Simulation summary

formula & space group & case & theory & remark & result & experimental value \\
\hline
NaScP$_2$S$_6$ & #43 & Mg replacing Sc (Mg$_{\mathrm{Sc}}$), 1 in 4 & r2SCAN+D3(BJ)-ATM & - & theoretical largest eigenvalue gap in the neighborhood of the Fermi level 2.769 eV; theoretical gap between the highest occupied and lowest unoccupied levels 0.000 eV & - \\
ZnBiO$_3$ (zinc bismuth oxide) & #2 & neutral O monovacancy (V$_{\mathrm{O}}$) (site 5 of 6), 40-atom cell & DSH+SOC & - & theoretical largest eigenvalue gap in the neighborhood of the Fermi level 2.638 eV; theoretical gap between the highest occupied and lowest unoccupied levels 2.638 eV & - \\
In$_3$GaAl$_4$N$_8$ (indium gallium aluminum nitride) & #156 & neutral N monovacancy (V$_{\mathrm{N}}$) (site 4 of 8), 48-atom cell & r2SCAN+rVV10 & doubtful & theoretical largest eigenvalue gap in the neighborhood of the Fermi level 0.326 eV & - \\
Sn$_3$O$_4$ (tin oxide) & #14 & Ir replacing Sn (Ir$_{\mathrm{Sn}}$) (6-fold site), 1 in 12 & MS0 & - & theoretical largest eigenvalue gap in the neighborhood of the Fermi level 0.864 eV; theoretical gap between the highest occupied and lowest unoccupied levels 0.503 eV & Sn3O4 (P21/c): band gap = 2.61 eV (nanostructure, diffuse reflectance) \\
Cu$_2$Al$_2$SSe$_3$ & #5 & Co replacing Cu (Co$_{\mathrm{Cu}}$), 12.5% Co & r2SCAN & - & theoretical largest eigenvalue gap in the neighborhood of the Fermi level 0.990 eV; theoretical gap between the highest occupied and lowest unoccupied levels 0.990 eV & - \\
KNaPb$_2$Br$_6$ (potassium sodium lead bromide) & #146 & Sb replacing Pb (Sb$_{\mathrm{Pb}}$) (site 1 of 2), 1 in 6 & LDA & - & theoretical largest eigenvalue gap in the neighborhood of the Fermi level 1.858 eV; theoretical gap between the highest occupied and lowest unoccupied levels 0.000 eV & - \\
MgZnS$_2$ (magnesium zinc sulfide) & #115 & Ga replacing Mg (Ga$_{\mathrm{Mg}}$), 1 in 8 & r2SCAN & - & theoretical largest eigenvalue gap in the neighborhood of the Fermi level 2.493 eV; theoretical gap between the highest occupied and lowest unoccupied levels 0.021 eV & - \\
cubic CaSiO$_3$ perovskite & - & Pd replacing Si (Pd$_{\mathrm{Si}}$), 7.14% Pd & HSE06 & doubtful: the cells may differ in a second way, such as a distortion that only some of them made, so their differences needn't come from the stated change & theoretical largest eigenvalue gap in the neighborhood of the Fermi level 3.379 eV; theoretical gap between the highest occupied and lowest unoccupied levels 3.379 eV & - \\
La$_2$Hf$_3$O$_9$ (lanthanum hafnium oxide) & #197 & neutral O monovacancy (V$_{\mathrm{O}}$) (site 2 of 2), 28-atom cell & sX-LDA & - & theoretical largest eigenvalue gap in the neighborhood of the Fermi level 3.423 eV; theoretical gap between the highest occupied and lowest unoccupied levels 0.700 eV & - \\
Rb$_3$PoH & #166 & neutral Rb self-interstitial (Rb$_{\mathrm{i}}$), 35-atom cell & PBEsol & doubtful: the moment doesn't fit the electron count, so bands are partly filled on this k-mesh & theoretical largest eigenvalue gap in the neighborhood of the Fermi level 1.849 eV; theoretical gap between the highest occupied and lowest unoccupied levels 0.000 eV & - \\
Fr$_2$RbLuF$_6$ (francium rubidium lutetium fluoride) & #225 & O replacing F (O$_{\mathrm{F}}$), 1 in 18 & HSE06 & - & theoretical largest eigenvalue gap in the neighborhood of the Fermi level 3.528 eV; theoretical gap between the highest occupied and lowest unoccupied levels 3.528 eV; total magnetization of the cell 1 Bohr magnetons; maximum atom-resolved spin moment 0.885 Bohr magnetons & - \\
Al$_2$BAs$_3$ & #44 & neutral As monovacancy (V$_{\mathrm{As}}$) (next to 1 B), 30-atom cell & HSE06 & - & theoretical largest eigenvalue gap in the neighborhood of the Fermi level 1.095 eV; theoretical gap between the highest occupied and lowest unoccupied levels 0.000 eV & - \\
MgBi2O6 & P42/mnm & - & HISS+SOC & doubtful & theoretical largest eigenvalue gap in the neighborhood of the Fermi level 2.384 eV & band gap = 1.61 eV (trirutile) \\
Mg$_2$Hg$_5$Te$_7$ (magnesium mercury telluride) & #8 & neutral Te monovacancy (V$_{\mathrm{Te}}$) (site 1 of 7), 42-atom cell & HSE06 & - & theoretical largest eigenvalue gap in the neighborhood of the Fermi level 0.439 eV; theoretical gap between the highest occupied and lowest unoccupied levels 0.439 eV & - \\
WCl4 & C2/m & - & r2SCAN & - & theoretical largest eigenvalue gap in the neighborhood of the Fermi level 0.877 eV; theoretical gap between the highest occupied and lowest unoccupied levels 0.382 eV & - \\
Cd$_2$Hg$_3$Zn$_2$Te$_7$ (cadmium mercury zinc telluride) & #1 & - & HSE06 & - & theoretical largest eigenvalue gap in the neighborhood of the Fermi level 0.891 eV; theoretical gap between the highest occupied and lowest unoccupied levels 0.891 eV & - \\